DFT results

formula, symmetry, system, method, remark, result, measured
Cd2Mg2S3Te, "P3m1, #156", -, optB88-vdW, -, volume 27.0 Å³/atom, -
rutile-type O2Si, -, +2.4% shear deformation between [001] and [100], BKS (force field), -, energy relative to the unstrained cell 3.774 meV/atom; shear stress 6.598 GPa, -
Lu2MoN2O2, "P-6m2, #187", -, SCAN, doubtful, spin polarisation near the Fermi level -41.14 %, -
Al4Mn8Sc, "C2, #5", -, PBE, -, energy of formation -0.17 eV/atom, -
InTe, "R3m, #160", fixed InSe cell, PET-OMat-S+D3(BJ) (machine-learned potential), -, elastic constant C11 69.41 GPa; elastic constant C12 51.83 GPa; elastic constant C13 45.12 GPa; elastic constant C33 118.8 GPa; elastic constant C44 -44.51 GPa, -
CoRh, "P-6m2, #187", -, MS2, -, net moment 1.29 μB/atom, -
Cl2Pb, -, "atomically thin sheet, under an in-plane biaxial strain of +1.5%", PBEsol, -, mean distance to the nearest neighbour 2.902 Å; height between the outermost atoms 2.900 Å; shortest distance from Pb to its first shell of neighbours 2.902 Å; longest distance from Pb to its first shell of neighbours 2.902 Å, -
BiSbSeTe2, -, "atomically thin sheet, uniaxial strain εyy = +4.5%, y in-plane and ⊥ shortest lattice vector", PBE0@PBE, -, ionization energy 5.79 eV, -
λ-MnO2, -, -, PBE, -, largest spin moment on one atom 2.544 μB, "MnO2 (rutile, P42/mnm): ordered moment = 2.34 μB (for Mn, neutron scattering)"
AlGaP2, "P-4m2, #115", -, GFN1-xTB (tight binding), -, volume 21.9 Å³/atom, -
Au3Cd, "Pm-3m, #221", P = 12 GPa, vdW-DF-C09, -, volume 16.6 Å³/atom, Au3Cd (P4/mmm) at ambient pressure: volume = 17.46 Å³/atom (diffraction)
BeLa2Sb2Te, "P-6m2, #187", P = 1.5 GPa, r2SCAN+SOC, -, calculated smallest direct gap 1.102 eV, -
BiMn2O6Sb, "R3, #146", spin-unpolarized, PBEsol, doubtful: it includes the strain energy of another functional's geometry, energy relative to the ferromagnetic start 1098 meV per Mn atom, -
GeSi7, "I-42m, #121", -, GFN1-xTB (tight binding), -, calculated smallest direct gap 0.488 eV, -
CGeOSr, "P3m1, #156", -, LDA, -, energy of formation -0.89 eV/atom, -
GeSi3, Cm, "-3% biaxial strain in the (001) plane, other dimensions held", PBE+rVV10L, -, calculated band gap 0.19 eV, -
B2 AlRh, "Pm-3m, #221", P = 7.5 GPa, PBEsol, -, "density of states within about 0.2 eV of the Fermi level 0.247 states/eV per atom; mean Fermi velocity 5.957 10⁵ m/s; Drude plasma energy (mean over directions) 4.990 eV; resistivity times mean free path, ρλ (mean over directions) 16.89 10⁻¹⁶ Ω m²", -
GdNi2Si3, "P6/mmm, #191", -, PBEsol, -, net moment 1.13 μB/atom, -
BCV, "P-6m2, #187", "+2.4% biaxial strain in (11-20), no Poisson relaxation", RPBE, -, calculated band gap 0.00 eV, -
9R-SZn, "R3m, #160", -, MACE-MPA-0 (machine-learned potential), -, bulk modulus 69 GPa, SZn (F-43m): bulk modulus = 77.1 GPa
Ag4In, P-6m2, -, r2SCAN, doubtful: it includes the strain energy of another functional's geometry, energy of formation 0.04 eV/atom, -
Li2CrO2F, C2/m, -, PBE+U, -, volume 9.0 Å³/atom, -
Bi2GeSnTe5, "R3m, #160", "(0001) biaxial strain, ε = -1%", LDA, -, "energy relative to the unstrained cell 1.558 meV/atom; mean in-plane stress, positive in tension -0.806 GPa", -
Al3CuPt4, "P3m1, #156", -, PBEsol, -, density of states within about 0.2 eV of the Fermi level 0.390 states/eV per atom, -
CdMg6O8Zn, "C2/m, #12", [100] axis strained uniaxially by +0.75%, MACE-MPA-0 (machine-learned potential), -, "energy relative to the unstrained cell 0.448 meV/atom; uniaxial stress, positive in tension 1.879 GPa", -
AlGa3In2P6, "P3m1, #156", -, GFN1-xTB (tight binding), without LO-TO splitting, top optical phonon 389 cm-1, -
InSb, "F-43m, #216", fixed GaSb cell, PBE, -, calculated smallest direct gap 0.596 eV, "unstrained InSb (ZnS type, F-43m): band gap = 0.17 eV (298 K)"
In3SSe2, -, "atomically thin sheet, under an in-plane biaxial strain of +0.5%", PBEsol+D3(BJ), doubtful, ionization energy 5.96 eV, -
Na4S4Sn, "P-421c, #114", [110] axis strained uniaxially by -1%, LDA, -, mean electron mass 0.28 m_e, -
IrSi4Ti3, "Pm, #6", [100] axis strained uniaxially by -2.25%, PBE, -, calculated band gap 0.00 eV, -
rock-salt LaP, "Fm-3m, #225", -, AM05, -, volume 26.8 Å³/atom, volume = 27.34 Å³/atom (diffraction)
Ge5Si4Sn, "I-4, #82", [100] axis strained uniaxially by +1%, r2SCAN, -, "hole mass (harmonic mean over directions) 0.144 m_e; energy relative to the unstrained cell 0.776 meV/atom; uniaxial stress, positive in tension 1.186 GPa", -